Computed values

* 4H-Se2Sn, -3% (0001) biaxial strain: PBE+D3(BJ) lattice parameter a 3.724 Å, unit-cell edge length c 12.34 Å, ρ_calc 6.201 g cm⁻³, average nearest-neighbor distance 2.700 Å, shortest center-to-vertex distance in the Se coordination polyhedron 2.700 Å, longest Se–X distance (X = first-shell neighbor) 2.702 Å [measured: unstrained Se2Sn (trigonal, P-3m1): density = 6.01 g/cm³]
* trigonal In4SSe2Te [#156]: DFT (LDA) volume per atom 28.2 A^3/atom
* hcp Co [P63/mmc], +1.6% biaxial strain in the (0001) plane: DFT-PBEsol lattice parameter a 2.494 Å, unit-cell edge length c 3.938 Å, ρ_calc 9.229 g cm⁻³, average nearest-neighbor distance 2.439 Å, shortest center-to-vertex distance in the Co coordination polyhedron 2.439 Å, longest Co–X distance (X = first-shell neighbor) 2.494 Å [measured: unstrained Co (hcp, P63/mmc): density = 8.71 g/cm³ (298 K); unstrained Co (hexagonal, P63/mmc): a = 2.51 Å]
* ferroelectric LiO3Ta [#161]: DFT-PBEsol volume per atom 10.4 A^3/atom [measured: volume = 10.56 Å³/atom (diffraction)]
* cubic NbW [#221], in the unit cell of WMo: DFT (LDA) electronic DOS in a window of about ±0.2 eV centered on the Fermi energy 0.475 states/eV per atom, ⟨vF⟩ 9.902 10⁵ m/s, Drude ħω_p (rms average over x, y and z) 9.146 eV, direction-averaged ρλ 6.102 10⁻¹⁶ Ω m²
* tetragonal AlLa2O6Ru [#87], +2.4% strain applied along the [001] axis: DFT-PBE electronic DOS in a window of about ±0.2 eV centered on the Fermi energy 0.459 states/eV per atom, spin polarisation near the Fermi level -93.33 %, largest atomic spin magnetic moment 0.560 μ_B, ΔE vs. the undeformed cell 4.454 meV/atom, uniaxial normal stress (compression negative) 4.917 GPa
* rhombohedral C5Ta3W2 [#166], (0001)-plane biaxial strain: +3%, cell clamped out of plane: DFT (r2SCAN) ΔE vs. the undeformed cell 46.77 meV/atom, average of the two in-plane principal stresses (tension taken as positive) 21.71 GPa
* InTe [P63/mmc], -3.6% biaxial strain in the (0001) plane, other dimensions held: PBE+D3(BJ) ΔE vs. the undeformed cell 21.35 meV/atom, average of the two in-plane principal stresses (tension taken as positive) -2.818 GPa
* hexagonal ordered InSe0.5S0.5 [#187], uniaxial strain ∥ [11-20]: -1.5%, transverse dimensions constant: PET-OMAD-S+D3(BJ) (machine-learned potential) ΔE vs. the undeformed cell 1.442 meV/atom, uniaxial normal stress (compression negative) -1.192 GPa
* hexagonal FS3ScZn2 [#187]: PET-MAD-S 1.6 (machine-learned potential) bulk modulus K 110 GPa
* Cs2Ge2Cl3Br3 [P-4m2]: DFT-PBEsol conduction-band effective mass 0.10 m0
* beta-Ag2Te: DFT-PBEsol volume per atom 21.8 A^3/atom [measured: volume = 22.56 Å³/atom (297 K, diffraction)]
* Ga4PAs3 [Amm2], +3% biaxial strain in the (001) plane, other dimensions held: PBE0@PBE calculated electronic band gap 1.62 eV [measured: Ga4PAs3 (alloy, F-43m): band gap = 1.72 eV (film, photoluminescence)]
* trigonal ordered AlP0.5As0.5 [#156]: DFT (LDA) calculated min. direct gap 1.900 eV
* orthorhombic InN3Y2 [#71]: rev-vdW-DF2 (remark: doubtful: it includes the strain energy of another functional's geometry) heat of formation -1.23 eV/atom
* Ba3Ti2SnO9 [P4/mmm], at 4 GPa: optB88-vdW conduction-band effective mass 0.64 m0
* GeBi2Sb2Te7 [P3m1], -2.4% biaxial strain in the (0001) plane: rev-vdW-DF2 strain component in the direction normal to (0001) 2.637 %
* rhombohedral AsBrGa2 [#160]: DFT (LDA) calculated min. direct gap 1.265 eV
* tetragonal CoNi3Si8 [#123], (001)-plane biaxial strain: +2%, cell clamped out of plane: DFT-PBE electronic DOS in a window of about ±0.4 eV centered on the Fermi energy 0.241 states/eV per atom, ΔE vs. the undeformed cell 10.34 meV/atom, average of the two in-plane principal stresses (tension taken as positive) 6.164 GPa
* monoclinic Ge2O8SiSn [#10], sheared by +1.12% between the [001] and [010] axes: DFT (LDA) conduction-band effective mass 0.28 m0
* rhombohedral CaMn4O8 [#166]: DFT-PBE volume per atom 12.1 A^3/atom
* Bi2Al2As3I3, sheet: optB86b-vdW calculated electronic band gap 0.85 eV
* K3Ta2NbO9 [P4/mmm]: hybrid DFT (HSE06) calculated electronic band gap 2.89 eV
* Zr2CN [R-3m], on the lattice of Ti2CN: DFT-PBEsol average nearest-neighbor distance 2.124 Å, mean distance between the zirconium site and the 6 closest atoms 2.125 Å